PBE+D3(BJ) run on Sn2Ge2Se3S5, isolated sheet (remark: doubtful) finished: valence band maximum below the vacuum level = 6.39 eV
GGA-PBE run on orthorhombic nickel gallium arsenide (Ni2GaAs) [Pmn21], (100) surface, 5.1 Å thick finished: mean density of states in a window of roughly ±0.2 eV centred on E_F = 0.658 states/eV per atom
HSE06@PBE run on InGaSeTe [R3m], sheet, 1 layer finished: theoretical band gap = 2.37 eV
LDA run on CaF2-type CoSi2, Zn substitutional on Co, on 1 of 8 sublattice sites finished: unit-cell parameter a = 5.329 angstrom, average of the 8 shortest interatomic distances from the doping site = 2.431 angstrom, relative change in mean atomic volume = 2.410 %
MACE-MPA-0 (machine-learned potential) run on La5YTa2O14 [C2/m] finished: ΔH_f = -3.54 eV/atom
GGA-PBEsol run on trigonal In2GaP2Sb [P3m1], Pb substitutional on Ga, on 1 of 4 sublattice sites (remark: doubtful) finished: net spin magnetic moment per cell = 0.404 Bohr magnetons, highest spin moment of any atom = 0.046 Bohr magnetons
r²SCAN run on trigonal ordered Sn0.5Si0.5C [P3m1], neutral vacancy on the Sn sublattice (site 1 of 3), relative to the pure elements, supercell of 36 atoms (remark: doubtful: it includes the strain energy of another functional's geometry) finished: defect formation energy = 5.72 eV
PBE+rVV10L run on trigonal MoReS3Se [P3m1] (remark: doubtful: the cell's symmetry or starting geometry may have kept it from a lower structure) finished: mean density of states in a window of roughly ±0.4 eV centred on E_F = 0.377 states/eV per atom
LDA run on Co2Ni2AsP3 [Pmm2] (remark: doubtful: the cell and its end members may not have kept one structure) finished: mixing enthalpy with respect to Pmma CoNiAs2 and Pmma CoNiP2 = 11.78 meV per atom
GGA-PBE run on beta-Co finished: net magnetization = 1.59 Bohr magnetons per atom; vs lab value: saturation moment per atom 1.751 μB (β)
r2SCAN+rVV10 run on orthorhombic tungsten molybdenum rhenium selenide (WMo2ReSe8) [Pmm2] finished: mean density of states in a window of roughly ±0.4 eV centred on E_F = 0.216 states/eV per atom
GGA-PBE run on tetragonal cesium calcium arsenide (Cs5Ca2As3) [I4/mmm] finished: theoretical density = 4.000 g/cc, mean nearest-neighbour (NN) spacing = 3.504 angstrom, unit-cell parameter a = 5.524 angstrom, c lattice constant = 26.38 angstrom, mean interatomic distance between cesium and its 11 nearest neighbouring atoms = 3.866 angstrom
GGA-PBEsol run on orthorhombic ordered Ge1.5Si1.5N4 [Imm2] finished: electron band mass = 0.38 m_e
bond-order (force field) run on wurtzite GaAs(10-10) surface, 10.6 Å thick finished: surface energy σ = 0.94 J m-2; vs lab value: GaAs (zinc-blende, F-43m): surface energy 0.86 J/m² ((110) face)
vdW-DF-cx run on trigonal ordered SnSe0.5S1.5 [P-3m1] finished: theoretical E_g (direct) = 1.212 eV
GGA-PBEsol run on trigonal TaSiC2 [P3m1] finished: mean density of states in a window of roughly ±0.4 eV centred on E_F = 0.406 states/eV per atom
HSE06@PBE run on epsilon-InSe, isolated sheet, 3 layers thick finished: theoretical band gap = 1.37 eV; vs lab value: InSe (P-6m2): optical gap 1.9 eV (film, 2 layers, 300 K, photoluminescence)
GGA-PBEsol run on orthorhombic lead zirconium titanium oxide (Pb2ZrTiO6) [Imm2] finished: theoretical band gap = 2.25 eV
GGA-PBE run on orthorhombic ordered Si0.5Ge0.5(100) surface [Pmma], film thickness: 4.0 Å, termination: H finished: surface formation energy with respect to the bulk and H2 molecules = 0.221 J m-2
GGA-PBE run on Ge-III(001) surface, film thickness: 8.9 Å, termination: H finished: valence band maximum below the vacuum level = 5.14 eV
GGA-PBEsol run on rhombohedral titanium niobium carbide (TiNbC2) [R-3m], B substitutional on C, with 7.14% boron finished: mean density of states in a window of roughly ±0.4 eV centred on E_F = 0.307 states/eV per atom
GGA-PBE run on In2S3 [Imm2] finished: volume per atom = 28.0 Å3/atom; vs lab value: In2S3 (R-3c): volume 21.83 Å³/atom (diffraction)
HSEsol run on beta-SnF2 [P212121], (001) surface, 16.3 Å film finished: valence band maximum below the vacuum level = 6.32 eV
GGA-PBE run on tetragonal Hf2CN [P4/mmm], H substitutional on N, on 1 of 8 sublattice sites finished: mean density of states in a window of roughly ±0.4 eV centred on E_F = 0.238 states/eV per atom
PET-OMat-S (machine-learned potential) run on Cd2MgZnSe4 [Pm] finished: transverse sound velocity v_t of the polycrystalline aggregate = 1.908 km/s, Debye temperature (elastic) = 211.2 K
GGA-PBE run on rhombohedral chromium vanadium oxide (CrVO3) [R32] finished: highest spin moment of any atom = 2.186 Bohr magnetons
GGA-PBE run on orthorhombic intermetallic MoAl2 [Cmmm] finished: volume per atom = 15.3 Å3/atom
HSE06 run on Sb2Se3 [Pnma], sheet, 1 layer (remark: doubtful: the step to a band edge, which was taken from another method's bands, may not hold here) finished: theoretical E_g (direct) = 1.371 eV; vs lab value: bulk Sb2Se3 (Pnma): smallest direct gap 1.22 eV
GGA-PBE run on trigonal Ge3C [P3m1], neutral vacancy on the C sublattice, 36-atom simulation cell, Ge-rich chemical potentials (remark: doubtful: it includes the strain energy of another functional's geometry) finished: defect formation energy = -1.11 eV
GGA-PBE run on YSc4AlIn2N8 [Pm] finished: theoretical band gap = 0.93 eV
GGA-PBE run on rhombohedral lithium scandium telluride (LiScTe2) [R3m], (11-20) surface, 9.2 Å thick (remark: doubtful: it includes the strain energy of another functional's geometry) finished: surface energy σ = 0.01 J m-2
LAK run on orthorhombic ordered AlP0.75Sb0.25 [Amm2], neutral vacancy on the P sublattice (site 1 of 2), 32-site supercell finished: highest spin moment of any atom = 0.074 Bohr magnetons